Computed values

DFT-PBEsol predicts that EuTiO3 (Pm-3m) (biaxially strained by +0.5% in the (001) plane) has a net magnetization of 1.37 Bohr magnetons per atom. Experimentally, unstrained EuTiO3 (perovskite, slightly tetragonal at low temperature, I4/mcm) has a saturation moment per atom of 1.346 μB (powder, SQUID magnetometry).